Calculated properties

[PBE0] magnesium lutetium sulfide MgLu2S4 (I41/amd), substitutional cadmium impurity at the magnesium site (Cd_Mg), 1/4 substitution: calculated largest eigenvalue gap in the neighborhood of the Fermi level = 3.431 eV, calculated HOMO-LUMO energy gap ΔEHL = 3.431 eV
[SevenNet-0 (machine-learned potential)] beryllium palladium fluoride BePdF6 (R-3), (11-20) facet, t_film = 12.0 Å: E_surf = 0.20 J m⁻²
[PBE] C15 SrPd2, neutral missing strontium atom (v_Sr), 24-atom supercell: near-Fermi-level density of states (DOS, window half-width ≈ 0.4 eV) = 0.428 states/eV per atom
[rVV10] ThOs2Si2 (I4/mmm): near-Fermi-level density of states (DOS, window half-width ≈ 0.2 eV) = 0.521 states/eV per atom
[LDA] palladium selenide PdSe2 (Pa-3): E_f = -0.30 eV/atom
[PET-OMAD-S (machine-learned potential)] Ga2AlAs2Sb (Imm2): cell volume per atom = 24.7 A^3/atom
[PBE] palladium indium antimonide Pd2InSb (Pmn21): near-Fermi-level density of states (DOS, window half-width ≈ 0.2 eV) = 0.271 states/eV per atom
[MACE-MPA-0+D3(BJ) (machine-learned potential)] lithium magnesium nitride LiMgN (Pnma): E_f = -0.83 eV/atom
[PBE0@PBE] berndtite (SnS2) (P-3m1): calculated Eg = 2.76 eV; vs experiment: optical gap 2.29 eV (300 K, piezoreflectance)
[r²SCAN] copper tin phosphide Cu4SnP10 (R3m), substitutional germanium impurity at the phosphorus site (Ge_P) (site 4 of 4), 10% Ge doping: calculated largest eigenvalue gap in the neighborhood of the Fermi level = 0.237 eV, calculated HOMO-LUMO energy gap ΔEHL = 0.000 eV
[PBE] wurtzite GaAs (P63mc), (10-10) surface, 13.7 Å film (remark: doubtful: it includes the strain energy of another functional's geometry): E_surf = 0.47 J m⁻²; vs experiment: GaAs (F-43m): surface energy 0.87 J/m² ((110) face, fracture energy, fracture experiments)
[PBE] ordered Mg0.4Hg0.6S0.2Te0.8 (Cm), neutral sulfur antisite on the tellurium site (S_Te) (site 2 of 4), 30-atom supercell: mean radial shift ⟨Δr⟩ of the defect's first neighbours (negative if inward) = -0.218 Å, greatest distance moved by any host atom = 0.364 Å